First-principles data

We ran MACE-MPA-0 (machine-learned potential) on monoclinic MoNb3Si4 in Pm, no. 6 and found that its mean atomic volume is 15.1 Å³ per atom. We ran DFT (PBEsol) on cubic PbSbO3 in Fm-3m, no. 225 and found that its mean atomic volume is 14.6 Å³ per atom. We ran PET-OMat-S (machine-learned potential) on CuAu-ordered In0.5Ga0.5P in P-4m2, no. 115 (+1.5% uniaxial strain along [110]) and found that its mean atomic volume is 23.7 Å³ per atom. When L11 PtCu in R-3m is calculated with DFT (PBE), the mean atomic volume is 14.0 Å³ per atom. When L12 Ag3Mg in Pm-3m, no. 221 is calculated with PET-OMat-S (machine-learned potential), the mean atomic volume is 18.0 Å³ per atom. In experiments on Ag3Mg (Pm-3m), the volume is 17.34 Å³/atom (diffraction). When orthorhombic CdSb in Pbca, no. 61 is calculated with PET-OMat-S (machine-learned potential), the mean atomic volume is 30.2 Å³ per atom. Experimentally, it has a volume of 28.46 Å³/atom (diffraction). When cubic AlAuLu in F-43m, no. 216 is calculated with r2SCAN meta-GGA, the mean atomic volume is 22.6 Å³ per atom. We ran GFN1-xTB (tight binding) on monoclinic Pb3SeTe2 in C2/m, no. 12 (C2/m order) and found that its mean atomic volume is 28.6 Å³ per atom.